| Formula | Symmetry | Case | measured | Theory | Cell volume per atom [Å^3/atom] |
|---|---|---|---|---|---|
| Ga6BP6Sb | R3m | - | - | PBEsol | 19.9 |
| Ag7Cd | Fmmm | - | - | r²SCAN | 17.6 |
| Ti5Ru3Ga2 | P3m1 | - | - | PBEsol | 15.2 |
| sulphur | R-3 | at 1.5 GPa | S (R-3) at ambient pressure: volume = 23.56 Å³/atom (183 K, diffraction) | r2SCAN+rVV10 | 21.2 |
| CoRu2Ni | P4/mmm | - | - | PBEsol | 11.8 |
| Sc3CuO | Cmcm | - | - | PBEsol | 15.6 |
| Pb2HgS2Te | Cm | - | - | PET-MAD-S 1.6 (machine-learned potential) | 30.4 |
| SnZnGe2O6 | R3 | R3 order with 58% unlike pairs | - | SevenNet-l3i5 (machine-learned potential) | 11.5 |
| Al2B4NAs5 | Cm | - | - | PBEsol | 14.7 |
| Ge2SnS2Te | I4/mmm | - | - | PET-MAD-S 1.6 (machine-learned potential) | 24.9 |
| Pt2Ni3Pb4 | P3m1 | at 9 GPa | - | PBEsol | 17.5 |
| SC16 gallium(III) arsenide | - | - | GaAs (F-43m): volume = 22.59 Å³/atom (diffraction) | LDA | 20.4 |
| MnAgIn2Te4 | I-42m | - | - | r²SCAN | 34.7 |
| MgCdHg2Te4 | I-4m2 | - | - | r²SCAN | 28.2 |
| CuBiS2 | I-42d | - | CuBiS2 (Pnma): volume = 21.81 Å³/atom (diffraction) | BEEF-vdW | 25.4 |
| Sr2Ag2ZrSe4S | Cm | - | - | r²SCAN | 24.9 |
| UHg2 | P6/mmm | - | volume = 23.00 Å³/atom (diffraction) | LDA | 21.2 |
| Al3B3N5Sb | Cm | - | - | LDA | 14.3 |
| aluminium monotelluride | Fm-3m | - | - | PET-OMat-S (machine-learned potential) | 25.1 |
| SnCd3STe3 | P3m1 | -1.6% biaxial strain in the (11-20) plane | - | r²SCAN | 33.5 |
| In4SiS3 | P2/c | - | - | PBEsol | 21.5 |
| Pt2Au3 | R-3m | - | - | PET-MAD-S 1.6 (machine-learned potential) | 16.6 |
| Sc4PdNi3 | R-3m | -1% biaxial strain in the (0001) plane | - | MACE-MPA-0 (machine-learned potential) | 16.4 |
| Mo6SnPb | Pm-3 | -0.75% biaxial strain in the (001) plane | - | PET-OMAD-S (machine-learned potential) | 16.3 |
| CuGeF6 | P-1 | - | - | PBEsol | 11.9 |
| MnCoPd2Pt8 | I4mm | - | - | PBEsol | 14.4 |
| CuGe2As3 | Imm2 | - | - | PET-OMat-S (machine-learned potential) | 22.9 |
| V6Ga2C | I4/mmm | -1.5% biaxial strain in the (100) plane | - | PBEsol | 12.5 |
| LaBiO2 | R-3m | - | - | PBEsol | 20.6 |
| Ta8In | I4/mmm | - | - | PBEsol | 18.0 |
| Ge2H4O2SSe | Pc | at 3 GPa | - | HSE06+D3 | 13.0 |
| Sn2TiSe6 | P-31m | - | - | r2SCAN+rVV10 | 25.3 |